| formula | symmetry | case | method | remark | result | measured |
|---|---|---|---|---|---|---|
| C2As2F12N2Te4 | P2_1/c | at 4 GPa | DSH | - | calculated smallest direct gap 2.711 eV | - |
| bismuth orthoniobate (BiNbO4) | P-1 | +1% biaxial strain in the (010) plane | r²SCAN0 | - | calculated smallest direct gap 4.908 eV | unstrained BiNbO4 (P-1): band gap = 3.36 eV (powder, diffuse reflectance) |
| Li8SnGeO8 | Amm2 | +1.5% shear strain between [010] and [001] | HSE | - | calculated smallest direct gap 5.052 eV; median energy of optical excitations 11.61 eV | - |
| LiBi2NbO6 | P2_1/c | - | r²SCAN+D3(BJ) | - | calculated smallest direct gap 2.739 eV | - |
| BaSrSe2O8 | P-3m1 | on the lattice of BaSrS2O8 | HSE | - | calculated smallest direct gap 6.174 eV | - |
| C3H3N7O3 | P-1 | - | HSE06+D3 | - | calculated smallest direct gap 4.454 eV; directionally averaged hole effective mass (harmonic mean) 4.260 m₀ | - |
| FrK2Ag3Sb2 | R-3m | - | HSE | - | calculated smallest direct gap 1.736 eV | - |
| Bi2Sb2STe5 | P2/m | +1.5% biaxial strain in the (001) plane | B1WC | - | calculated smallest direct gap 0.510 eV | - |
| SrTaNO2 | P4mm | - | r²SCAN | - | calculated smallest direct gap 1.817 eV | SrTaNO2 (I4/mcm): band gap = 2.1 eV |
| HfTiS3Se | Cm | - | r²SCAN+rVV10 | - | calculated smallest direct gap 0.441 eV | - |
| Be2Zn3S5 | R3m | at 10 GPa | DD-r²SCANH | - | calculated smallest direct gap 4.968 eV | - |
| triberyllium dinitride (Be3N2) | P6_3/mmc | +3% biaxial strain in the (0001) plane, other dimensions held | r²SCAN | - | calculated smallest direct gap 5.224 eV | Be3N2 (Ia-3): band gap = 3.8 eV (film, ellipsometry) |
| dilithium disulfide (LiS) | P6_3/mmc | - | GGA-PBEsol | - | calculated smallest direct gap 1.012 eV | - |
| spinel zinc gallium oxide | - | +1.5% biaxial strain in the (001) plane, other dimensions held | M08-HX | - | calculated smallest direct gap 7.874 eV | - |
| Ba3SrGe2O8 | Amm2 | - | HSE | - | calculated smallest direct gap 4.429 eV | - |
| KLaZrTiO6 | F-43m | - | r²SCAN | - | calculated smallest direct gap 2.780 eV | - |
| TlCu3Se2 | C2/m | +3% biaxial strain in the (001) plane | r²SCAN50 | - | calculated smallest direct gap 3.518 eV; strain-induced change in total energy 5.532 meV/atom; mean in-plane normal stress in the tension-positive convention 1.387 GPa | - |
| Cd2HfTiO6 | R3 | +1.5% uniaxial strain along [0001] | HSE | - | calculated smallest direct gap 4.671 eV; strain-induced change in total energy 1.259 meV/atom; uniaxial stress σ (positive in tension) 2.429 GPa | - |
| C12H6Se6 | C2/c | - | HSE06+D3(BJ) | - | calculated smallest direct gap 1.678 eV | - |
| Cu2HgSnS4 | I-42m | at 8 GPa | evGW@r²SCAN | - | calculated smallest direct gap 0.259 eV; median energy of optical excitations 4.070 eV | Cu2HgSnS4 (I-42m) at ambient pressure: band gap = 0.83 eV (powder, UV/Vis/NIR diffuse reflectance) |
| C14H18Br2At2N2 | P-1 | +1.5% uniaxial strain along [100], other dimensions held | GAM | - | calculated smallest direct gap 2.331 eV | - |
| carbon bisulfide (CS2) | P4_2/mnm | at 4 GPa | PBEsol+D3(BJ) | - | calculated smallest direct gap 2.422 eV | - |
| Sc6SeTe8 | P3m1 | +2% biaxial strain in the (0001) plane | SCAN+rVV10 | - | calculated smallest direct gap 1.270 eV | - |
| Sn2As2Te5 | P-3m1 | - | r²SCANh | doubtful | calculated smallest direct gap 0.439 eV | - |